## orthorhombic TiWNi2Al4 [Pmm2]
HSE results
volume: 14 Å³ per atom

## orthorhombic BaSr3O8 [Fmmm], -2% uniaxial strain along [001]
vdW-DF results
volume: 17 Å³ per atom

## orthorhombic HfCuSn [Pnma]
GGA-PBEsol results
volume: 18 Å³ per atom

## orthorhombic W3MoS8 [Imm2], at 4 GPa
r2SCAN+rVV10 results
volume: 17 Å³ per atom

## trigonal Cs2La2TeSe3 [P3m1], +1% biaxial strain in the (11-20) plane
r²SCAN results
volume: 39 Å³ per atom

## monoclinic CrPd2O6 [C2/m], spins ferromagnetic
rev-vdW-DF2 results
volume: 11 Å³ per atom

## monoclinic CaGe3Te4 [Pm]
MACE-MPA-0 (machine-learned potential) results
volume: 29 Å³ per atom

## monoclinic SnPt3S3Se5 [Pm], -1% biaxial strain in the (001) plane
r2SCAN+D3(BJ) results
volume: 22 Å³ per atom

## Zr [Fm-3m]
HSE results
volume: 23 Å³ per atom
observed: Zr (Im-3m): volume 23.72 Å³/atom (diffraction)

## trigonal HfSn2SSe5 [P3m1], -1.5% uniaxial strain along [1-100]
HSE06+D3 results
volume: 26 Å³ per atom

## rocksalt CdS, +1.2% biaxial strain in the (111) plane
HSE results
volume: 21 Å³ per atom
observed: unstrained CdS (F-43m): volume 24.81 Å³/atom (diffraction)

## trigonal HfSn2PtS8 [P3m1], +1.2% biaxial strain in the (0001) plane
r2SCAN+rVV10 results
volume: 22 Å³ per atom